C5H3Cl2NS5 (P-1): calculated and measured properties

Volume
- calculated, r2SCAN+rVV10: 16.25 Å³/atom
- experiment: 17.06 Å³/atom (298 K, diffraction)